Simulation summary

[WC] LuSi2NbO8 (space group I-4m2): computed electronic band gap = 2.6 eV
[PBEsol] CSi2(110) slab (space group Imma), d_slab = 5.1 Å: surface energy σ = 1.3 J/m²
[vdW-DF2] CuCrSe2(11-20) slab (space group R3m), d_slab = 5.5 Å: work function = 5.3 eV
[r²SCAN] Sn2SeS (space group P4/mmm) (remark: doubtful: the cell and its end members may not have kept one structure): formation energy referenced to the Fm-3m phases of SnSe and SnS = 14.12 meV/atom
[PBE] Cd3Hg2S4Se(11-20) slab (space group R3m), d_slab = 8.5 Å: ionisation energy = 5.8 eV
[mBJ] Al5BN6 (space group R3), Si substituting for B, 1 in 4: computed largest spacing between adjacent energy levels near the Fermi level = 5.380 eV, computed energy gap between occupied and unoccupied states = 0.000 eV
[PBEsol] InCu3O2 (space group R-3m): C33 = 85.00 GPa, C44 = 4.53 GPa
[PBE+D3(BJ)] hexagonal La2O2S (remark: doubtful: it includes the strain energy of another functional's geometry): enthalpy of formation = -3.3 eV atom⁻¹ [experiment: formation enthalpy = -1724 kJ/mol (powder, average of compiled experimental values)]